[DFT-PBEsol] TiNbCl6 (Fm-3m), pressure: 4 GPa: atomic volume = 25.4 A^3/atom
[DFT-r2SCAN] TaNbO5 (Pmn21), ε_[001] = -1.5%, uniaxial: atomic volume = 13.9 A^3/atom
[DFT-PBEsol] Y2Ni2BiSb (R3m): atomic volume = 21.1 A^3/atom
[Tersoff (force field)] 15R-SiC (R3m), +1.5% (0001) biaxial strain: atomic volume = 10.6 A^3/atom [lab value: unstrained SiC (P3m1): volume = 10.34 Å³/atom (diffraction)]
[MACE-MPA-0 (machine-learned potential)] LaFe4P12 (Im-3), +2.25% biaxial strain in the (001) plane: atomic volume = 14.6 A^3/atom [lab value: unstrained LaFe4P12 (Im-3): volume = 14.13 Å³/atom (diffraction)]
[MACE-MPA-0 (machine-learned potential)] NbMo2N3 (P-3m1): atomic volume = 10.3 A^3/atom
[DFT-PBEsol] TiO2 (P3221): atomic volume = 19.7 A^3/atom [lab value: TiO2 (P42/mnm): volume = 10.41 Å³/atom (diffraction)]
[rev-vdW-DF2] ordered WS1.5Te0.5 (Imm2), ε_[100] = +1%, uniaxial: atomic volume = 20.5 A^3/atom
[GFN1-xTB (tight binding)] NbMoS2Se2 (P-6m2) (remark: doubtful: it relaxed to a cell whose proportions differ from the given one's by over 8%): atomic volume = 17.6 A^3/atom
[SevenNet-0 (machine-learned potential)] ordered Ba0.5Sr0.5ZrO3 (Amm2), ε_[001] = +2.4%, uniaxial: atomic volume = 15.3 A^3/atom
[DFT-PBE] Au3Ag3Sn2 (Amm2), -1.2% (001) biaxial strain: atomic volume = 19.4 A^3/atom
[MACE-MPA-0 (machine-learned potential)] Pb2ZrSnO6 (P4mm): atomic volume = 14.7 A^3/atom